DFT results

Task: estimate the DFT-PBEsol result for Li$_{2}$NbO$_{6}$Ta in R3.
Answer: mean electronic relative permittivity 5.380, long-wavelength refractive index (mean over directions) 2.320 and birefringence (extraordinary less ordinary index) 0.004

Q: What does DFT-PBE give for Na2NbSbO6 in R3?
A: The mean electronic relative permittivity is 3.814, the long-wavelength refractive index (mean over directions) is 1.953 and the birefringence (extraordinary less ordinary index) is -0.394.

Task: estimate the DFT-PBEsol result for defect chalcopyrite Al$_{2}$CdS$_{4}$ in I-4.
Answer: mean electronic relative permittivity 5.276, long-wavelength refractive index (mean over directions) 2.297 and birefringence (extraordinary less ordinary index) -0.026

Task: estimate the DFT-r2SCAN result for Li$_{8}$O$_{3}$S in Pm-3m.
Answer: mean electronic relative permittivity 3.084

Q: What does DFT-r2SCAN give for F$_{4}$Li$_{3}$Na in Pm-3m?
A: The mean electronic relative permittivity is 1.931, the long-wavelength refractive index (mean over directions) is 1.389 and the birefringence (extraordinary less ordinary index) is 0.000.

Task: estimate the DFT-PBE result for wurtzite BN.
Answer: mean electronic relative permittivity 4.607, long-wavelength refractive index (mean over directions) 2.146 and birefringence (extraordinary less ordinary index) 0.037
When BN (F-43m) is measured, the electronic permittivity is 4.46. When BN (hexagonal layered (hBN), P63/mmc) is measured, the size of the birefringence is 0.9 (single crystal, at 250 nm, optically negative, imaging spectroscopic ellipsometry). When BN (zincblende, F-43m) is measured, the refractive index is 2.117 (visible range).

Task: estimate the PBEsol+U result for Al$_{4}$MgSe$_{8}$Zn in F-43m.
Answer: mean electronic relative permittivity 7.482, long-wavelength refractive index (mean over directions) 2.735 and birefringence (extraordinary less ordinary index) 0.000

Q: What does DFT-PBEsol give for Al$_{2}$BiO$_{6}$Sc in R3?
A: The mean electronic relative permittivity is 5.340, the long-wavelength refractive index (mean over directions) is 2.311 and the birefringence (extraordinary less ordinary index) is -0.016.

Task: estimate the DFT-PBEsol result for AlO$_{3}$Sc in R3c.
Answer: mean electronic relative permittivity 4.242, long-wavelength refractive index (mean over directions) 2.060 and birefringence (extraordinary less ordinary index) -0.063

Q: What does DFT-PBE give for ZnHfO3 in R3c?
A: The mean electronic relative permittivity is 4.723, the long-wavelength refractive index (mean over directions) is 2.173 and the birefringence (extraordinary less ordinary index) is -0.028.

Task: estimate the DFT-PBEsol result for C$_{2}$SiZr in P6$_{3}$mc (remark: doubtful).
Answer: mean electronic relative permittivity 14.55 and long-wavelength refractive index (mean over directions) 3.815

Q: What does RPBE give for Al6As5P in P31m?
A: The mean electronic relative permittivity is 9.029.

Task: estimate the PBE+D3(BJ) result for GeS$_{2}$ in P4$_{2}$/nmc (remark: doubtful).
Answer: mean electronic relative permittivity 6.429 and long-wavelength refractive index (mean over directions) 2.536
Measurements on GeS2 (amorphous) find a refractive index of 2.1635 (at 532 nm).

Task: estimate the DFT-PBEsol result for Mg2Cd2CaZnO6 in Cm (remark: doubtful).
Answer: mean electronic relative permittivity 4.273 and long-wavelength refractive index (mean over directions) 2.067

Q: What does DFT-PBE give for KRbAl2Ge2O8 in P3?
A: The mean electronic relative permittivity is 2.629, the long-wavelength refractive index (mean over directions) is 1.621 and the birefringence (extraordinary less ordinary index) is -0.012.

Q: What does DFT-PBEsol give for AlLa$_{2}$O$_{6}$Sc in R-3?
A: The mean electronic relative permittivity is 4.974, the long-wavelength refractive index (mean over directions) is 2.230 and the birefringence (extraordinary less ordinary index) is -0.070.

Task: estimate the DFT-PBE result for O$_{6}$SnTi$_{2}$ in C222.
Answer: mean electronic relative permittivity 3.183

Task: estimate the DFT-PBEsol result for Cd4S2TeSe in I-42m (remark: doubtful).
Answer: mean electronic relative permittivity 8.207 and long-wavelength refractive index (mean over directions) 2.865

Q: What does DFT-PBE give for defect chalcopyrite Al$_{2}$Se$_{4}$Zn?
A: The mean electronic relative permittivity is 6.296, the long-wavelength refractive index (mean over directions) is 2.509 and the birefringence (extraordinary less ordinary index) is 0.007.

Q: What does DFT-PBEsol give for BaO$_{6}$SrTi$_{2}$ in I4mm?
A: The mean electronic relative permittivity is 6.252 and the long-wavelength refractive index (mean over directions) is 2.500.
Experiment gives Ba0.5Sr0.5TiO3 (alloy, Pm-3m) an electronic permittivity of 5.48 (298 K, square of refractive index, film deposited at 50% OMR, refractive index squared) and a refractive index of 2.37 (film, at 600 nm, 298 K).

Q: What does DFT-PBEsol give for NaLi3AgCl3Br2 in Imm2?
A: The mean electronic relative permittivity is 3.483 and the long-wavelength refractive index (mean over directions) is 1.866.

Q: What does DFT-PBE give for Y2TaNbO8 in C2?
A: The mean electronic relative permittivity is 4.699 and the long-wavelength refractive index (mean over directions) is 2.168.

Q: What does DFT-PBEsol give for Mg$_{2}$STe in Pmn2$_{1}$?
A: The mean electronic relative permittivity is 5.136 and the long-wavelength refractive index (mean over directions) is 2.266.

Q: What does DFT-PBEsol give for Mg$_{3}$Se$_{4}$Sr in Pm-3m (remark: doubtful)?
A: The mean electronic relative permittivity is 6.818 and the long-wavelength refractive index (mean over directions) is 2.611.

Task: estimate the DFT-r2SCAN result for ClCs$_{2}$F$_{5}$Pt in I4mm.
Answer: mean electronic relative permittivity 2.407, long-wavelength refractive index (mean over directions) 1.551 and birefringence (extraordinary less ordinary index) 0.038

Q: What does DFT-PBEsol give for LuO$_{6}$Sc$_{2}$Y in R3?
A: The mean electronic relative permittivity is 4.572, the long-wavelength refractive index (mean over directions) is 2.138 and the birefringence (extraordinary less ordinary index) is -0.071.

Task: estimate the DFT-PBE result for N$_{2}$SiZn in R3m (remark: doubtful).
Answer: mean electronic relative permittivity 6.005

Q: What does DFT-PBE give for ScInSi2O7 in C2?
A: The mean electronic relative permittivity is 3.528 and the long-wavelength refractive index (mean over directions) is 1.878.

Task: estimate the DFT-PBE result for MgO$_{2}$Zn in P-4m2.
Answer: mean electronic relative permittivity 3.776

Task: estimate the PBE+D3(BJ) result for NaLiH2 in P4/mmm.
Answer: mean electronic relative permittivity 3.496

Task: estimate the r2SCAN+D3(BJ) result for Br$_{4}$Cl$_{2}$LaSc in Pm.
Answer: mean electronic relative permittivity 3.933 and long-wavelength refractive index (mean over directions) 1.983

Task: estimate the DFT-PBE result for SnHfGeSiO8 in P2.
Answer: mean electronic relative permittivity 4.556 and long-wavelength refractive index (mean over directions) 2.135